{"formula": "Mn3B4", "sg": "Immm", "xc": "r2SCANh", "cell volume per atom [Å³ per atom]": 8, "experiment": "volume 8.24 Å³/atom (diffraction)"}
{"formula": "orthorhombic Pd2Al", "sg": "#62", "xc": "BEEF-vdW, with its ensemble's spread", "heat of formation [eV per atom]": -0.8}
{"formula": "cubic magnesium oxide", "sg": "#225", "xc": "LAK", "bulk modulus K [GPa]": 172, "experiment": "bulk modulus 160 GPa (periclase, isothermal)"}
{"formula": "monoclinic manganese tungstate", "sg": "#13", "xc": "AM05", "computed band gap [eV]": 1.1}
{"formula": "rock-salt ytterbium telluride", "xc": "SCAN", "cell volume per atom [Å³ per atom]": 30, "experiment": "volume 32.25 Å³/atom (diffraction)"}
{"formula": "cubic cobalt(II,III) oxide", "sg": "#227", "xc": "r2SCAN", "heat of formation [eV per atom]": -1.4, "experiment": "formation enthalpy -216.3 kcal/mol (spinel, 298 K)"}
{"formula": "orthorhombic copper(I) thiocyanate", "sg": "#61", "xc": "r2SCAN", "computed band gap [eV]": 2.6, "experiment": "CuSCN (beta, hexagonal (rhombohedral), R3m): band gap 3.6 eV (powder, UV-visible absorption)"}
{"formula": "alpha-manganese(II,III) oxide", "xc": "revPBE+D3", "remark": "D3 may have made this false", "shear modulus (isotropic average) [GPa]": 39.9, "polycrystalline elastic modulus E [GPa]": 108, "effective isotropic Poisson ratio": 0.355, "C11 [GPa]": 233, "C12 [GPa]": 83.4, "C13 [GPa]": 92.8}
{"formula": "cubic silicon pyrophosphate", "sg": "#205", "xc": "SCAN", "cell length a [Å]": 7.642, "experiment": "a = 7.48 Å (K6_1 type)"}
{"formula": "cubic Laves phase GdFe2", "xc": "LAK", "magnetization M [μB per atom]": 1.2, "experiment": "saturation moment per atom 1.12 μB (C15)"}
{"formula": "tetragonal uranium diarsenide", "sg": "#129", "xc": "revPBE", "remark": "in its own antiferromagnetic order", "magnetization M [μB per atom]": 0.0}
{"formula": "cubic cadmium oxide", "sg": "#225", "xc": "HSE06+D3", "remark": "of the electrons alone, at long wavelengths", "refr. index": 2.26, "birefringence δ": 0.000, "experiment": "refractive index 2.49 (monteponite (halite type), at 589 nm)"}
{"formula": "cubic iron chromite", "sg": "#227", "xc": "B3LYP", "heat of formation [eV per atom]": -2.3, "experiment": "formation enthalpy -341.9 kcal/mol, or -2.118 eV/atom (298 K)"}
{"formula": "zinc aluminate spinel", "case": "using the r2SCAN-rVV10 relaxed structure", "xc": "r2SCAN", "remark": "of the electrons alone, at long wavelengths", "refr. index": 1.79, "birefringence δ": 0.000, "experiment": "refractive index 1.805 (gahnite (spinel), at 589 nm, natural mineral)"}
{"formula": "hexagonal CeCo3B2", "sg": "#191", "xc": "r2SCANh", "Debye temperature θ_D [K]": 570, "experiment": "Debye temperature 505 K (calorimetric, T^3 term of low-temperature specific heat)"}
{"formula": "LaCuOSe", "sg": "P4/nmm", "xc": "RPBE", "heat of formation [eV per atom]": -1.9}
{"formula": "rhombohedral rubidium metaborate", "sg": "#167", "xc": "rev-vdW-DF2", "heat of formation [eV per atom]": -2.4, "experiment": "formation enthalpy -971 kJ/mol (298 K)"}
{"formula": "monoclinic Tl2Hg3S4", "sg": "#15", "xc": "BLYP", "remark": "it relaxed far from the starting structure", "cell length a [Å]": 13.164, "b lattice parameter [Å]": 6.839, "cell length c [Å]": 16.461, "unit-cell angle β [deg]": 111.74}
{"formula": "akimotoite (magnesium metasilicate)", "sg": "#148", "xc": "vdW-DF-cx", "shear modulus (isotropic average) [GPa]": 124, "polycrystalline elastic modulus E [GPa]": 308, "effective isotropic Poisson ratio": 0.239, "C11 [GPa]": 431, "C12 [GPa]": 143, "C13 [GPa]": 75.8, "experiment": "shear modulus 131 GPa (single crystal, Brillouin spectroscopy), Poisson's ratio 0.24 (akimotoite), C11 457 GPa (single crystal, Brillouin spectroscopy at room conditions), C12 168 GPa (ilmenite structure, 298 K), C13 70 GPa (ilmenite structure, 298 K); MgSiO3 (phase not stated): Young's modulus 90 GPa (ceramic)"}
{"formula": "B1 rubidium bromide", "xc": "revTPSS", "shear modulus (isotropic average) [GPa]": 6.27, "polycrystalline elastic modulus E [GPa]": 15.9, "effective isotropic Poisson ratio": 0.271, "C11 [GPa]": 27.0, "C12 [GPa]": 3.9, "C13 [GPa]": 3.9, "experiment": "shear modulus 6.46 GPa, Young's modulus 17 GPa (polycrystal, 298 K), Poisson's ratio 0.267 (298.15 K), C11 31.07 GPa (300 K), C12 5 GPa (295 K)"}
{"formula": "Na2CdGe2Se6", "sg": "Cc", "case": "on the r2SCAN+rVV10 structure", "xc": "evGW0", "computed band gap [eV]": 3.2}
{"formula": "A15 triniobium aluminide", "xc": "r2SCAN0", "cell length a [Å]": 5.183, "experiment": "a = 5.197 Å"}
{"formula": "monoclinic Na2In2SiS6", "sg": "#9", "xc": "rev-vdW-DF2", "cell volume per atom [Å³ per atom]": 25, "experiment": "volume 24.43 Å³/atom (293 K, diffraction)"}
{"formula": "C15 LuIr2", "xc": "r2SCAN", "cell length a [Å]": 7.479, "experiment": "a = 7.443 Å (diffraction)"}